{"compound": "Ga3AlP4", "space_group": "Amm2, orthorhombic", "system": "-1% biaxial strain parallel to (001)", "method": "PW91", "atomic volume [Å³/atom]": 20.9}
{"compound": "Sc3InN4", "space_group": "R-3m, rhombohedral", "system": "uniaxial [1-100] strain of +3.6%", "method": "DFT-PBE", "atomic volume [Å³/atom]": 12.1}
{"compound": "CdZn3O4", "space_group": "Cm, monoclinic", "system": "+0.75% biaxial strain parallel to (001)", "method": "HSE06@PBE", "computed min. direct gap [eV]": 1.887, "observed": "CdZn3O4 (alloy, P63mc): band gap 2.46 eV (film, near-band-edge luminescence)"}
{"compound": "BiInBr6", "system": "atomically thin sheet, strained +1.2% along both in-plane axes", "method": "DFT (LDA)", "strain energy [meV/atom]": 0.979, "mean normal membrane stress (tension positive) [N/m]": 0.243}